compound	space group	method	result	expt.
La3BiO4S2	P3m1, no. 156	r2SCAN+rVV10	computed least direct gap 3.27 eV	-
Na2Ba4(O2)5	C2/m, no. 12	HSE06	computed least direct gap 4.03 eV; computed band gap with spin-orbit coupling 4.03 eV	-
Ga2TaSbO8	Imm2, no. 44	HSE06	computed least direct gap 4.17 eV; computed band gap with spin-orbit coupling 4.18 eV	-
FeIn2CrO6	Ibca, no. 73	HSE06	computed least direct gap 3.18 eV; density 6.24 g/cm³; energy above competing phases 53 meV/atom	-
Y5Si3N9	Cmce, no. 64	HSE06	computed least direct gap 3.04 eV	-
Ca9Si4O16(O2)	P21/c, no. 14	HSE06	computed least direct gap 4.68 eV; density 2.95 g/cm³; energy above competing phases 34 meV/atom	-
TeO2 (tellurium dioxide)	Ia-3, no. 206	HSE06	computed least direct gap 2.58 eV; computed band gap with spin-orbit coupling 2.12 eV	TeO2 (P41212): optical gap = 3.5 eV; TeO2 (alpha-TeO2 (paratellurite), P41212): smallest direct gap = 3.79 eV (powder, diffuse reflectance spectroscopy)
CsMgAs	P4/nmm, no. 129	r2SCAN+rVV10	computed least direct gap 1.52 eV	-
NaZn5S5I	Pca21, no. 29	r2SCANh	computed least direct gap 3.54 eV; density 3.98 g/cm³; energy above competing phases 35 meV/atom	-
K4H(OH)3	R3m, no. 160	HSE06	computed least direct gap 5.87 eV	-
FeCo2Ge2As4	P21/c, no. 14	r2SCAN	computed least direct gap 0.57 eV	-
alpha-Al2O3	R-3c	HSE06	computed least direct gap 8.16 eV; density 4.00 g/cm³; energy above competing phases -342 meV/atom	band gap = 8.8 eV (α, 300 K), density = 4 g/cm³ (hexagonal)
Mg5Bi2Te2	P-4m2	HSE06	computed least direct gap 1.60 eV; computed band gap with spin-orbit coupling 1.06 eV	-
PtTeO3	C2/m, no. 12	HSE06+D3	computed least direct gap 2.53 eV; computed band gap with spin-orbit coupling 2.13 eV; density 9.48 g/cm³; energy above competing phases 78 meV/atom	-
YCu3S3	R-3, no. 148	HSE06	computed least direct gap 2.52 eV	YCu3S3 (trigonal, P-3): band gap = 1.78 eV (conductivity)
Ta2SiTe4	P21/c, no. 14	HSE06	computed least direct gap 0.53 eV; computed band gap with spin-orbit coupling 0.22 eV	-